DFT results

formula  symmetry  case  method  remark  result  experimental value
TeZn  P63/mmc, no. 194  -  DFT (PBE)  -  formation enthalpy -0.15 eV per atom  TeZn (F-43m): formation enthalpy -28.1 kcal/mol (298 K)
AlVSi2S2  P4mm  -  DFT (PBEsol)  doubtful: it includes the strain energy of another functional's geometry  formation enthalpy -0.45 eV per atom  -
AgCu5Gd  R-3m, no. 166  -  PBE+U  -  cell length a 5.025 Å; cell length c 29.86 Å  -
ReS2Se2Sn  P3m1, no. 156  -2% biaxial strain parallel to (0001)  r2SCAN+D3(BJ)  -  volume per atom 20.8 Å3/atom  -
F4MgSr  Pmn21, no. 31  -  DFT (PBE)  -  volume per atom 13.0 Å3/atom  F4MgSr (P21): volume 13.20 Å³/atom (150 K, diffraction)
TaMo7N8  P3m1  -  DFT (PBEsol)  -  computed bandgap energy 0.00 eV  -
TiAl3-type Pd3In  I4/mmm  started as I4/mmm (form 2)  revPBE  -  formation enthalpy -0.45 eV per atom  -
SiTi  Fm-3m, no. 225  -  DFT (PBE)  -  formation enthalpy -0.45 eV per atom  SiTi (Pnma): formation enthalpy -145 kJ/mol (direct reaction calorimetry)
PtNi2Si6  P-3m1  -  DFT (PBE)  -  formation enthalpy -0.35 eV per atom  -
InNiPdSn  P3m1, no. 156  -  DFT (PBEsol)  -  density 8.457 g/cm³; mean nearest-neighbor separation 2.565 Å; cell length a 3.746 Å; cell length c 6.442 Å; average of the 12 shortest interatomic distances from the In site 3.220 Å  -
W2NiCuAl4  P4/mmm  +0.8% biaxial strain in the (001) plane  DFT (PBEsol)  -  volume per atom 13.9 Å3/atom  -
Cr3Si-type PtV3  -  -  r2SCAN meta-GGA  -  DOS within ~0.2 eV of E_F 1.296 states/eV per atom  -
Fe2Co3Ni3  P-4m2  -  PET-OMat-S (machine-learned potential)  -  volume per atom 11.0 Å3/atom  -
ordered Sn0.125Ge0.25Si0.625  P3m1, no. 156  -  DFT-LDA  -  DOS within ~0.2 eV of E_F 0.120 states/eV per atom  -
Sn  Imma, no. 74  -  GFN1-xTB (tight binding)  doubtful  energy relative to the Pm-3m phase -344.4 meV atom⁻¹  -
CuP2Sn  I-42d, no. 122  -  DFT (PBE)  -  volume per atom 21.7 Å3/atom  -
hcp Cu  P63/mmc, no. 194  -1.2% biaxial strain parallel to (11-20)  ADP (force field)  -  strain energy per atom 2.049 meV atom⁻¹; half-trace of the in-plane stress tensor (compression negative) -2.303 GPa  -
As3Ga2In5P4  R3m, no. 160  +1% biaxial strain parallel to (11-20)  DFT (PBE)  -  volume per atom 26.5 Å3/atom  -
cubic perovskite F3RbZn  Pm-3m, no. 221  +1.5% biaxial (111) strain at constant perpendicular cell length  PW91  -  effective mass of electrons 0.42 m0  -
Fe2Ni  C2/m, no. 12  -  MEAM (force field)  -  volume per atom 11.6 Å3/atom  -
ordered PbZr0.5Ti0.5O3  R3m, no. 160  -  r2SCAN meta-GGA  doubtful: the cell is unstable against strain in DFT  incompressibility 130 GPa  PbZr0.5Ti0.5O3 (alloy): bulk modulus 76 GPa (ceramic, sample possibly porous)
FeNO2Sr  P4/mmm, no. 123  -  DFT (PBEsol)  doubtful: it includes the strain energy of another functional's geometry  formation enthalpy -1.27 eV per atom  -
ReS4Sn  P3m1, no. 156  -  rev-vdW-DF2  -  DOS within ~0.2 eV of E_F 0.432 states/eV per atom; spin polarization around the Fermi energy 71.19 %; largest local magnetic moment (spin contribution) 0.772 Bohr magnetons  -
As6GaIn5  P-4m2, no. 115  0.5 GPa  MACE-MPA-0 (machine-learned potential)  -  softest optical mode frequency at q = 0 (negative if unstable) 39.25 cm^-1  -